Simulation summary

According to r²SCAN+rVV10, BaHfTe3 (space group Pnma) has a volume per atom of 33 Å^3/atom.
At the DFT (r2SCAN) level, Ta3Sn (space group Pm-3n) shows a volume per atom of 19 Å^3/atom. Experiment gives it a volume of 18.36 Å³/atom (diffraction).
According to r²SCAN+rVV10, Ga7AsN8 (space group Cmc21) has a volume per atom of 12 Å^3/atom.
At the r²SCAN+U+rVV10 level, CuNi3O4 (space group I4/mcm) shows a volume per atom of 9 Å^3/atom.
According to r²SCAN+rVV10, NaYSnTe3 (space group Imm2) has a volume per atom of 32 Å^3/atom.
According to DFT (r2SCAN), Hf7Cu10 (space group Cmce) has a volume per atom of 16 Å^3/atom.
At the DFT (r2SCAN) level, Mg2TaN3 (space group Cmc21) shows a volume per atom of 13 Å^3/atom.
At the DFT (r2SCAN) level, W2SiAs (space group P-6m2) shows a volume per atom of 16 Å^3/atom.
At the DFT (r2SCAN) level, Tl2Ba2Bi2Mg11F34 (space group P-1) shows a volume per atom of 13 Å^3/atom.
According to DFT (r2SCAN), Ca5Bi3Ti3Ta5O28 (space group P1) has a volume per atom of 13 Å^3/atom.
At the DFT (r2SCAN) level, Co2Ni13 (space group P-1) shows a volume per atom of 11 Å^3/atom.
At the DFT (PBEsol) level, HfTi2Nb3 (space group C2/m) shows a volume per atom of 18 Å^3/atom.
At the r²SCAN+rVV10 level, tetragonal yttrium pyrogermanate shows a volume per atom of 13 Å^3/atom. Experiment gives Y2Ge2O7 (P43212) a volume of 13.01 Å³/atom (295 K, diffraction).
At the DFT (r2SCAN) level, Co2TaAl (space group Fm-3m) shows a volume per atom of 13 Å^3/atom.
According to r²SCAN+U, TiWO5 (space group Cm) has a volume per atom of 13 Å^3/atom.
According to DFT (r2SCAN), LiSr4CeZn4P7 (space group R3m) has a volume per atom of 22 Å^3/atom.